First-principles data

formula; space group; theory; atomic volume [A^3/atom]; measured
Na₅Mg₂AlF₁₂; R3; r2SCAN; 11.5; -
CaAgBr₃; R3̄c; r2SCAN+rVV10; 30.1; -
LiBeF3; P-421c; r2SCAN+rVV10; 13.5; -
Li₂TbGa; Fm3̄m; PBEsol; 17.4; -
SrBON; P21/c; r2SCAN; 12.8; volume = 12.76 Å³/atom (diffraction)
ordered Hf₀.₅Zr₀.₅O₂; P2₁2₁2; r2SCAN; 12.4; -
Sr₄Sb₂O; I4mm; r2SCANh; 30.6; -
CaI2; Pbca; r2SCAN; 42.6; -
double perovskite LiBa₂OsO₆; -; r2SCAN; 13.3; volume = 13.31 Å³/atom (diffraction)
Sr₂CuBeSi₂; P6̄m2; r2SCAN; 22.1; -
LiPdCu4; Cmmm; r2SCAN; 12.1; -
ordered K₀.₅Na₀.₅TlSe₂; I422; r2SCAN+rVV10; 27.1; -